First-principles data

We ran PBEsol+DMFT on CoPt3 (Pm-3m) (-3% biaxial strain in the (001) plane) and found that its calculated E_g is 0.00 eV.
When ZnCdO2 (P4/mmm) (+1.2% uniaxial strain along [001]) is calculated with DFT-LDA, the calculated E_g is 0.00 eV.
We ran HSE06 hybrid DFT on MgB₂GeO₆ (No. 148) and found that its calculated E_g is 6.62 eV.
We ran PBEsol+SOC on Al₆TeO₁₂ (No. 148) and found that its calculated E_g is 3.45 eV.
We ran PBEsol+SOC on Sr₂CaRuS₆ (No. 87) and found that its calculated E_g is 0.00 eV.
When BaMg₂O₃ (No. 71) is calculated with PBE0, the calculated E_g is 5.46 eV.
When fcc Ir (Fm-3m) (-1.5% uniaxial strain along [111]) is calculated with MGGAC, the calculated E_g is 0.00 eV. Experimentally, unstrained Ir (fcc, Fm-3m) has a band gap of 0 eV (a metal, no gap).
We ran PBEsol0 on LaYO₄ (No. 1) (+4.5% biaxial strain in the (010) plane, other dimensions held) and found that its calculated E_g is 5.02 eV.
When ordered Ge₀.₂₅Si₀.₇₅ (No. 115) (at 1 GPa) is calculated with DFT-LDA, the calculated E_g is 0.21 eV.
When SrMgO₄ (No. 5) is calculated with HSE06 hybrid DFT, the calculated E_g is 4.93 eV.
When YZnP (No. 187) (on the lattice of YCuP) is calculated with DFT-LDA, the calculated E_g is 0.00 eV.
We ran r²SCAN+D3(BJ)-ATM on ordered GaSb₀.₅As₀.₅ (No. 8) and found that its calculated E_g is 0.21 eV. In experiments on GaSb0.5As0.5 (alloy, F-43m), the band gap is 0.81 eV.
When NaSrAlH₆ (No. 216) is calculated with DD-r²SCANH, the calculated E_g is 4.88 eV.
We ran HISS on AgZnInTe₂Se (No. 1) and found that its calculated E_g is 1.37 eV.
We ran HSEsol on ordered SrSe₀.₅Te₀.₅ (No. 166) and found that its calculated E_g is 2.35 eV.
We ran AM05 on V5Mo2 (I4/mmm) (at 10 GPa) and found that its calculated E_g is 0.00 eV.
When 3R-AgGaO₂ is calculated with HSE06 hybrid DFT, the calculated E_g is 2.03 eV. In the lab, it shows an optical gap of 2.4 eV (powder, optical onset).
When In₂Al₂N₃As (No. 6) (-2% biaxial strain in the (001) plane) is calculated with r²SCAN+SOC, the calculated E_g is 0.00 eV.
We ran DFT (PBEsol) on GaP (No. 136) and found that its calculated E_g is 1.05 eV. When GaP (F-43m) is measured, the band gap is 2.26 eV (300 K).
When beta-GaSe (P63/mmc) is calculated with HSE06+D3(BJ), the calculated E_g is 1.66 eV. Experiment gives it a band gap of 2.0 eV.
When YSc₃In₂N₆ (No. 156) (+1.5% biaxial strain in the (10-10) plane) is calculated with HSE06 hybrid DFT, the calculated E_g is 1.45 eV.
When La₂NiTe (No. 166) is calculated with r2SCAN meta-GGA, the calculated E_g is 0.00 eV.
When Rh₄Ni (No. 87) is calculated with HSE03, the calculated E_g is 0.00 eV.
We ran HSE06 hybrid DFT on Sc₂TiPtN (No. 123) and found that its calculated E_g is 0.00 eV.
We ran HSE06 hybrid DFT on Zn₂ScPd₃ (No. 123) (on the lattice of Mg2ScPd3) and found that its calculated E_g is 0.00 eV.
We ran HSE06 hybrid DFT on GaAl₄PAs₄ (No. 44) (at 1.5 GPa) and found that its calculated E_g is 2.08 eV.
When BiSeI (C2/m) (on the lattice of BiSI) is calculated with RS-DDH, the calculated E_g is 1.67 eV. Measurements on unstrained BiSeI (SbSI type, Pnma) find a band gap of 1.32 eV.
When spinel ZnRh₂O₄ is calculated with AM05, the calculated E_g is 0.84 eV. Experiment gives it a band gap of 2.1 eV (normal spinel, approximate; ligand-field gap).
When CdSnO3 (R3c) is calculated with QSGW, the calculated E_g is 3.39 eV. As measured, CdSnO3 (perovskite) has a band gap of 3.0 eV.
We ran HISS on Pt3AuZn2 (P4/mmm) and found that its calculated E_g is 0.00 eV.
When Ca₂SnGeAs₄ (No. 82) is calculated with HSE06 hybrid DFT, the calculated E_g is 1.38 eV.
We ran HSEsol+SOC on BaAsF (Cmcm) (+1% biaxial strain in the (001) plane) and found that its calculated E_g is 0.00 eV.